First-principles data

Q: What does DD-r²SCANH give for Si3P2 (Imma)?
A: The computed E<sub>g</sub> is 1.60 eV.

Q: What does HSE06 give for monoclinic ordered Rb<sub>0.75</sub>Na<sub>0.25</sub>Ge (Cc, no. 9)?
A: The computed E<sub>g</sub> is 1.45 eV.

Q: What does r²SCAN give for trigonal ScCaNaF<sub>6</sub> (P312, no. 149)?
A: The computed E<sub>g</sub> is 7.73 eV.

Task: estimate the HSE06 result for demicheleite-(Br) (bismuth sulfobromide) (Pnma, no. 62).
Answer: computed E<sub>g</sub> 2.67 eV
Experiment gives BiSBr (Pnma) a band gap of 1.95 eV (experimental value quoted from Springer Materials).

Q: What does HSE06 give for spinel mercury indium sulfide?
A: The computed E<sub>g</sub> is 1.50 eV.
Measurements on it find a band gap of 2.0 eV (spinel).

Q: What does HSE06 give for rhombohedral Ag<sub>3</sub>K<sub>2</sub>CsAs<sub>2</sub> (R-3m, no. 166)?
A: The computed E<sub>g</sub> is 1.55 eV.

Task: estimate the HSE06 result for rhombohedral In<sub>2</sub>PbTe<sub>4</sub> (R-3m, no. 166).
Answer: computed E<sub>g</sub> 0.00 eV

Task: estimate the HSE06 result for hexagonal ScRbO<sub>2</sub> (P6<sub>3</sub>/mmc, no. 194).
Answer: computed E<sub>g</sub> 5.10 eV

Q: What does r²SCAN+U+rVV10 give for tetragonal MnCsBr<sub>4</sub> (P4/mbm, no. 127)?
A: The computed E<sub>g</sub> is 0.37 eV.

Task: estimate the HSE06 result for trigonal potassium scandium molybdate (KScMo<sub>2</sub>O<sub>8</sub>) (P-3m1, no. 164).
Answer: computed E<sub>g</sub> 5.19 eV

Task: estimate the r²SCAN result for monoclinic ThLi<sub>2</sub>O<sub>3</sub> (C2/c, no. 15).
Answer: computed E<sub>g</sub> 3.95 eV

Q: What does HSE06 give for orthorhombic silicon dichloride (SiCl<sub>2</sub>) (Pnma, no. 62)?
A: The computed E<sub>g</sub> is 2.91 eV.

Q: What does HSE06 give for Na4P2Se6 (Cmce)?
A: The computed E<sub>g</sub> is 2.92 eV.

Q: What does PBE give for tetragonal Cu<sub>2</sub>MnP<sub>2</sub> (P-4m2, no. 115)?
A: The computed E<sub>g</sub> is 0.00 eV.

Task: estimate the G0W0 with spin-orbit coupling result for PbF2 (P63mc).
Answer: computed E<sub>g</sub> 6.32 eV
Measurements on PbF2 (phase not stated) find a band gap of 5.8 eV (300 K).

Q: What does HSE06 give for tetragonal Tl<sub>2</sub>RbF<sub>3</sub> (I4/mmm, no. 139)?
A: The computed E<sub>g</sub> is 3.72 eV.

Q: What does HSE06 give for tetragonal PdCs<sub>2</sub>Br<sub>4</sub>Cl<sub>2</sub> (I4/mmm, no. 139)?
A: The computed E<sub>g</sub> is 1.35 eV.

Task: estimate the r²SCAN+D4 result for LuBiI3Br3 (R3).
Answer: computed E<sub>g</sub> 3.49 eV

Q: What does vdW-DF-cx give for K6AsOBr (F-43m)?
A: The computed E<sub>g</sub> is 0.00 eV.

Task: estimate the HSE06 result for orthorhombic GaLa<sub>3</sub>O<sub>6</sub> (Cmc2<sub>1</sub>, no. 36).
Answer: computed E<sub>g</sub> 5.51 eV

Task: estimate the r²SCAN+rVV10 result for cubic AuAg<sub>3</sub>I<sub>4</sub> (Pm-3m, no. 221).
Answer: computed E<sub>g</sub> 0.00 eV

Q: What does PBE give for tetragonal Ga<sub>2</sub>CaLi<sub>2</sub> (I4/mmm, no. 139)?
A: The computed E<sub>g</sub> is 0.00 eV.

Q: What does r²SCAN+rVV10 give for monoclinic Si<sub>2</sub>P<sub>4</sub>O<sub>3</sub>F<sub>2</sub> (P2<sub>1</sub>, no. 4)?
A: The computed E<sub>g</sub> is 0.72 eV.

Task: estimate the r²SCAN result for orthorhombic Al<sub>3</sub>ThC (Cmcm, no. 63).
Answer: computed E<sub>g</sub> 0.00 eV

Task: estimate the PBE result for LiTi2Al5 (P4/mmm).
Answer: computed E<sub>g</sub> 0.00 eV

Task: estimate the HSE06 result for tetragonal sodium hexafluoroarsenate (NaAsF<sub>6</sub>) (I4/m, no. 87).
Answer: computed E<sub>g</sub> 8.16 eV

Q: What does PBEsol give for orthorhombic lanthanum monosilicide (LaSi) (Cmcm, no. 63)?
A: The computed E<sub>g</sub> is 0.00 eV.
Experiment gives LaSi (Pnma) a band gap of 0 eV (a metal, no gap).

Task: estimate the GW (G₀W₀@r²SCAN) result for tetragonal MgK<sub>2</sub>GeSe<sub>4</sub> (I-42m, no. 121).
Answer: computed E<sub>g</sub> 3.67 eV

Q: What does HSE06 give for monoclinic La<sub>4</sub>BiO<sub>9</sub>S<sub>3</sub>H (Pc, no. 7)?
A: The computed E<sub>g</sub> is 3.00 eV.

Task: estimate the r²SCAN result for rhombohedral IrCuO<sub>2</sub> (R-3m, no. 166).
Answer: computed E<sub>g</sub> 1.26 eV

Task: estimate the r²SCAN result for tetragonal Zn<sub>2</sub>Li (I4<sub>1</sub>/amd, no. 141).
Answer: computed E<sub>g</sub> 0.00 eV

Task: estimate the HSE06 result for orthorhombic HgCa<sub>2</sub>P<sub>2</sub> (Pmmn, no. 59).
Answer: computed E<sub>g</sub> 0.94 eV